Computed values

Sc3MgNi2B4 (Pmmm) by DFT (PBE) → formation energy per atom -0.60 eV atom⁻¹
Ca₃MoP₃ (R3̄) by r2SCAN meta-GGA → formation energy per atom -1.07 eV atom⁻¹
Mn₂Co (Pnma) by r2SCAN meta-GGA → formation energy per atom -0.10 eV atom⁻¹
UAs₂ (Pnma) by r2SCAN meta-GGA → formation energy per atom -0.85 eV atom⁻¹ [measured: UAs2 (P4/nmm): formation enthalpy -251 kJ/mol (298 K)]
ThGe₂O₆ (C2/m) by r2SCAN meta-GGA → formation energy per atom -2.55 eV atom⁻¹
PbHgO₂F₂ (Fdd2) by r2SCAN meta-GGA → formation energy per atom -1.30 eV atom⁻¹
NdMnSbO (P4/nmm) by r2SCAN meta-GGA → formation energy per atom -1.93 eV atom⁻¹
RaBiO₃ (Fm3̄m) by r2SCAN meta-GGA → formation energy per atom -1.94 eV atom⁻¹
MnCN₂ (Pnma) by r2SCAN+rVV10 → formation energy per atom -0.31 eV atom⁻¹
Ti₃FeBe₃Si₂ (P6̄2m) by DFT (PBE) → formation energy per atom -0.45 eV atom⁻¹
Bi2O3 (Pnma) by r2SCAN+D4 → formation energy per atom -1.22 eV atom⁻¹ [measured: Bi2O3 (P21/c): formation enthalpy -573.9 kJ/mol]
V2NiP (I-42m) by DFT (PBE) → formation energy per atom -0.61 eV atom⁻¹
BeMn(OH)4 (P21) by DFT (PBE) → formation energy per atom -1.41 eV atom⁻¹
Cs2NaAlAs2 (Ibam) by DFT (PBE) → formation energy per atom -0.57 eV atom⁻¹
CaLa₂ZrO₆ (P2₁) by r2SCAN meta-GGA → formation energy per atom -3.59 eV atom⁻¹
HfTi₂Mo₂ (R3̄m) by DFT (PBE) → formation energy per atom -0.09 eV atom⁻¹
ZnCr2O4 (Fd-3m) by r2SCAN+U → formation energy per atom -2.26 eV atom⁻¹ [measured: formation enthalpy -1554 kJ/mol (298 K)]
YCd₃ (Fm3̄m) by r2SCAN meta-GGA → formation energy per atom -0.31 eV atom⁻¹
ErIr₂Si₂ (I4/mmm) by r2SCAN meta-GGA → formation energy per atom -1.17 eV atom⁻¹
ScWO₄ (P1̄) by r2SCAN meta-GGA → formation energy per atom -2.89 eV atom⁻¹
Li₃Mg₂Zr₂B₂ (P6̄m2) by r2SCAN meta-GGA → formation energy per atom -0.35 eV atom⁻¹
GaRuO₄ (Cmmm) by r2SCAN meta-GGA → formation energy per atom -1.45 eV atom⁻¹
NiO (R3m) by r2SCAN+U → formation energy per atom -1.20 eV atom⁻¹ [measured: NiO (Fm-3m): formation enthalpy -239.7 kJ/mol (298 K, Kubaschewski thermochemical tables)]
CeMgGa (P-62m) by r2SCAN meta-GGA → formation energy per atom -0.49 eV atom⁻¹
FeOsCl₈ (Immm) by HSE06 hybrid DFT → formation energy per atom -0.68 eV atom⁻¹
Rb₂TcI₆ (Fm3̄m) by r2SCAN+rVV10 → formation energy per atom -0.93 eV atom⁻¹
Li₆Co₃O₇ (P3̄1m) by r2SCAN meta-GGA → formation energy per atom -1.68 eV atom⁻¹
xenotime YPO₄ (I4₁/amd) by DFT-LDA → formation energy per atom -3.41 eV atom⁻¹
RbSnICl2 (Pnma) by r2SCAN+rVV10 → formation energy per atom -1.45 eV atom⁻¹
Ba5Al16S29 (P1) by HSEsol → formation energy per atom -1.51 eV atom⁻¹
AgTiF₆ (P1̄) by r2SCAN+U → formation energy per atom -2.75 eV atom⁻¹
MoOs₃ (P6₃/mmc) by r2SCAN meta-GGA → formation energy per atom -0.05 eV atom⁻¹